Calculated properties

Task: estimate the PET-OMat-S (machine-learned potential) result for CsLaTi2Se6 in P-6m2.
Answer: volume 25 Å³ per atom

Task: estimate the PBE result for Li2CoRhO4 in C2/m.
Answer: volume 9 Å³ per atom

Task: estimate the r2SCAN result for HfVNb2N4 in P2/m (at the lattice parameters of HfTaNb2N4).
Answer: density of states within about 0.2 eV of the Fermi level 0.400 states/eV per atom, spin polarisation near the Fermi level 28.57 % and largest spin moment on one atom 1.893 μB

Q: What does r2SCAN give for rocksalt InSb in Fm-3m (+1% uniaxial strain parallel to [111])?
A: The energy relative to the unstrained cell is 0.061 meV/atom and the uniaxial stress, positive in tension is 0.166 GPa.

Task: estimate the GFN1-xTB (tight binding) result for AlB3N3P in Cm ((001) plane strained biaxially by +1%).
Answer: volume 10 Å³ per atom

Task: estimate the PBE result for CaMn4Pd in Cmc21.
Answer: formation energy 0.3 eV per atom

Q: What does SevenNet-0 (machine-learned potential) give for Sn2GeSiO8 in C2/m (remark: without LO-TO splitting)?
A: The highest zone-center phonon frequency is 789 cm⁻¹.

Task: estimate the GFN1-xTB (tight binding) result for ordered Si0.5Ge0.5C in P-6m2 ((10-10) plane strained biaxially by -2.25%) (remark: without LO-TO splitting).
Answer: highest zone-center phonon frequency 914 cm⁻¹

Q: What does PBEsol give for CuAu-ordered In0.5Ga0.5Sb ((001) plane strained biaxially by +2%) (remark: without LO-TO splitting)?
A: The highest zone-center phonon frequency is 197 cm⁻¹.

Measurements on unstrained CaH2O2 (P-3m1) find a volume of 10.96 Å³/atom (diffraction).
Task: estimate the r²SCAN+D4 result for portlandite CaH2O2 ((0001) plane strained biaxially by +3%).
Answer: volume 11 Å³ per atom

Q: What does rigid-ion Morse (force field) give for MgZnO2 in I41/amd?
A: The volume is 9 Å³ per atom.

Q: What does PBEsol give for ordered MgS0.6Se0.4 in R3m?
A: The hole mass (harmonic mean over directions) is 0.715 m_e.

In experiments on CdO (rocksalt, Fm-3m), the highest zone-centre phonon is 262 cm⁻¹ (infrared measurements).
Task: estimate the PET-MAD-S 1.6 (machine-learned potential) result for zincblende CdO (remark: without LO-TO splitting).
Answer: highest zone-center phonon frequency 343 cm⁻¹

Task: estimate the PBEsol result for In6P5As in Pm ((001) plane strained biaxially by +2%).
Answer: theoretical band gap 0.2 eV

Q: What does HSE06 give for NbZrVN3 in Fmm2?
A: The theoretical band gap is 0.0 eV.

Q: What does GFN1-xTB (tight binding) give for Ti5S8 in C2/m ((001) plane strained biaxially by +2.4%) (remark: doubtful: it relaxed to a cell whose proportions differ from the given one's by over 8%)?
A: The density of states within about 0.4 eV of the Fermi level is 1.578 states/eV per atom, the energy relative to the unstrained cell is 9.147 meV/atom and the mean in-plane stress, positive in tension is 2.937 GPa.